Calculated properties

With B3LYP, we obtain for Co3Al2Si3O12 (space group Ia-3d) a theoretical band-gap energy of 4.80 eV. Experiment gives In2O3 (Ia-3) a bulk modulus of 194.24 GPa (cubic). With vdW-DF2, we obtain for bixbyite In2O3 (space group Ia-3, No. 206) a bulk modulus B of 127 GPa. Measurements on CsLiSO4 (Pnma) find a = 8.82, b = 5.456, c = 9.456 Å (diffraction, on the paper's own axes). With RPBE, we obtain for CsLiSO4 (space group Pnma) an a-axis lattice constant of 9.311 Å, a unit-cell edge length b of 5.635 Å and a c of 9.876 Å. Experiment gives Cu3MgO6H6Cl2 (P-3m1) a volume of 10.88 Å³/atom (293 K, diffraction). With r²SCAN+U+rVV10, we obtain for Cu3MgO6H6Cl2 (space group P-3m1, No. 164) an atomic volume of 10.6 Å³ per atom. In the lab, ThO2 (Fm-3m) shows a volume of 14.63 Å³/atom (diffraction). With BLYP, we obtain for cubic ThO2 an atomic volume of 15.3 Å³ per atom. Calculations on beta-Cs2SO4 with GGA-PBEsol (remark: the highest polar mode's) yield a transverse optical phonon frequency at the Γ point of 1106 cm^-1. Experimentally, VYO4 (I41/amd) has a band gap of 3.8 eV. With r²SCAN0, we obtain for zircon-type VYO4 (using the r²SCAN-relaxed structure) a theoretical E_g (direct) of 5.55 eV. Calculations on cubic perovskite CsCaCl3 (space group Pm-3m) with B3LYP yield a theoretical band-gap energy of 6.89 eV. Measurements on SnS2 (P-3m1) find a highest zone-centre phonon of 339 cm⁻¹ (single crystal, room-temperature far-infrared reflectivity). With PBEsol, harmonic, on the crystal relaxed again in that, we obtain for berndtite (SnS2) (space group P-3m1, No. 164) (remark: without LO-TO splitting) a top zone-centre optical mode of 339 cm^-1. Calculations on L12 Rh3Hf with BLYP yield a heat of formation of -0.75 eV/atom. In experiments on Sm2O3 (B-form, C2/m), the optical gap is 5.04 eV (film, 298 K, UV absorption edge). With HSE, we obtain for B-type Sm2O3 (using the r²SCAN-relaxed structure) (remark: 4f levels left out) a theoretical band-gap energy of 5.19 eV. Calculations on C15 Ir2Ho (using the r²SCAN-relaxed structure) with RPA yield a heat of formation of -0.83 eV/atom. In the lab, TiO2 (P42/mnm) shows a band gap of 3.03 eV (rutile, bulk). With HSE, we obtain for rutile TiO2 (space group P4_2/mnm, No. 136) a theoretical band-gap energy of 3.44 eV. Calculations on Tl2CeP2S7 (space group P21/c) with vdW-DF3-opt2 yield a heat of formation of -0.77 eV/atom. In the lab, In2HgS4 (Fd-3m) shows a volume of 22.57 Å³/atom (diffraction). Calculations on In2HgS4 thiospinel with AM05 yield an atomic volume of 23.1 Å³ per atom. Calculations on chalcopyrite AlCuSe2 (space group I-42d, No. 122) with PBE+D3 yield a heat of formation of -0.57 eV/atom. Experimentally, UAs2 (P4/nmm) has a formation enthalpy of -251 kJ/mol (298 K). Calculations on UAs2 (space group P4/nmm, No. 129) with HSE06, corrected for spin-orbit coupling yield a heat of formation of -1.09 eV/atom. Calculations on Ti2SnC MAX phase (space group P63/mmc) with BEEF-vdW yield an atomic volume of 15.1 Å³ per atom. As measured, CuB2O4 (I-42d) has a refractive index of 1.75 (at 589 nm) and a size of the birefringence of 0.0031 (at 800 nm, 293 K, static birefringence at the 1.55 eV probe energy). Calculations on CuB2O4 (space group I-42d, No. 122) with HSE (remark: of the electrons alone, at long wavelengths) yield a RI of 1.77 and a birefringence Δn of 0.0219. When SrCl2 (Fm-3m) is measured, the C44 is 9.45 GPa (fluorite, single crystal, 300 K, ultrasonic). With BLYP, we obtain for cubic SrCl2 a C33 of 63.1 GPa, a C44 of 7.3 GPa and a C66 of 7.3 GPa. When OsTe2 (Pa-3) is measured, the volume is 21.81 Å³/atom (diffraction). With RPBE, we obtain for pyrite-type OsTe2 an atomic volume of 23.0 Å³ per atom. Measurements on NiPS3 (C2/m) find an ordered moment of 1.05 μB (monoclinic layered honeycomb, for Ni, quoted from earlier experiment). With PBE+D3, we obtain for NiPS3 (space group C2/m, No. 12) (remark: D3 may have made this false) a μ_spin(Ni) of 1.10 μB. When V2CaO6 (C2/m) is measured, the formation enthalpy is -2329 kJ/mol (298 K, Kubaschewski's thermochemical tables). Calculations on V2CaO6 (space group C2/m, No. 12) with r²SCAN+rVV10 yield a heat of formation of -2.84 eV/atom. Measurements on AlYO3 (P63/mmc) find a = 3.678, c = 10.52 Å (hexagonal). With optB86b-vdW, we obtain for YAH (AlYO3) an a-axis lattice constant of 3.457 Å and a c of 11.435 Å.